Na in P63/mmc; GGA-PBEsol; ρab (phonon-limited, 300 K): 3.393 μΩ·cm; ρph(300 K) along c: 3.815 μΩ·cm; dimensionless electron–phonon coupling λel-ph: 0.187; conduction-electron mean free path at 300 K: 39.66 nm [lab value: Na (Im-3m): electron–phonon coupling constant 0.16 (empirical, from tunnelling, Tc and specific heat); Na (bcc, Im-3m): resistivity 4.27 μΩ cm (273 K), resistivity 4.2 μΩ cm (273 K)]
molybdenum vanadium nitride MoVN₂ in P6̄m2, same cell size and shape as NbVN₂; r²SCAN; ρab (phonon-limited, 300 K): 14.20 μΩ·cm; ρph(300 K) along c: 201.7 μΩ·cm; dimensionless electron–phonon coupling λel-ph: 0.356; conduction-electron mean free path at 300 K: 6.194 nm
PtAg in P4/mmm, on the lattice of PtZn; GGA-PBEsol; ρab (phonon-limited, 300 K): 4.033 μΩ·cm; ρph(300 K) along c: 3.627 μΩ·cm; dimensionless electron–phonon coupling λel-ph: 0.205; conduction-electron mean free path at 300 K: 26.82 nm
vanadium aluminium carbide MAX phase; r²SCAN; ρab (phonon-limited, 300 K): 14.45 μΩ·cm; ρph(300 K) along c: 64.03 μΩ·cm; dimensionless electron–phonon coupling λel-ph: 0.358; conduction-electron mean free path at 300 K: 6.749 nm [lab value: resistivity 26 μΩ cm (295 K), resistivity 25 μΩ cm (211 MAX phase, 300 K)]